First-principles data

| compound | symmetry | system | theory | remark | result | experimental value |
|---|---|---|---|---|---|---|
| PbZnS2 | P-6m2, No. 187 | - | PBEsol | - | calculated lowest direct bandgap 1.103 eV | - |
| BC2N | Pmm2, No. 25 | -2.25% equibiaxial strain in (100), other strain components zero | PBE | - | static relative permittivity 6.7 | - |
| WC-type TaN | - | - | PBEsol | - | atomic volume 10.6 Å³ per atom | volume 10.78 Å³/atom (diffraction) |
| AuInSnO4 | Pmc21, No. 26 | - | r²SCAN | - | enthalpy of formation -1.27 eV/atom | - |
| Cu4CoNiSn2 | Amm2, No. 38 | +1.2% [001] uniaxial strain | PBE | - | distance from copper to the furthest atom in its first coordination sphere 2.910 Å; mean ε_trans -0.379 % | - |
| PbSrTi2O6 | P4/mmm, No. 123 | - | PBE | - | atomic volume 12.4 Å³ per atom | - |
| Al6PAs5 | Pm, No. 6 | - | PBEsol | without LO-TO splitting | highest-frequency Γ mode without LO–TO splitting 414 cm^-1 | - |
| CoCd2TeO6 | Fm-3m | on the lattice of CoPb2TeO6 | revTPSS | - | net spin moment 0.32 μB/atom | - |
| SnSi3O8 | P2/m, No. 10 | +1.5% [001] uniaxial strain | GW (G0W0@PBE) | - | calculated lowest direct bandgap 5.268 eV | - |
| W2Mo2Ge3Si5 | Pm, No. 6 | - | LDA | doubtful: it includes the strain energy of another functional's geometry | enthalpy of formation -0.35 eV/atom | - |
| BaSrTi2O6 | I4mm, No. 107 | +3% [100] uniaxial strain | rigid-ion Morse (force field) | doubtful | E_strain 7.971 meV per atom; uniaxial stress (tension positive) 6.672 GPa | - |
| KCu2BN2 | I4/mmm, No. 139 | - | LDA | - | CBM effective mass 0.48 mₑ | - |
| In4Se3S | R3m | -2.4% biaxial strain in the (0001) plane | HSE06 | - | calculated band gap Eg 1.25 eV | - |
| HfCu2Al | P4mm, No. 99 | - | PET-OMat-S (machine-learned potential) | - | enthalpy of formation -0.20 eV/atom | - |
| CdSnO3 | C2/m, No. 12 | under biaxial strain of +2% in the (010) plane | PBEsol | - | distance from tin to the furthest atom in its first coordination sphere 2.214 Å; strain component in the direction normal to (010) -1.230 % | - |
| In2AsSb | P-4m2, No. 115 | - | LDA | - | atomic volume 30.6 Å³ per atom | - |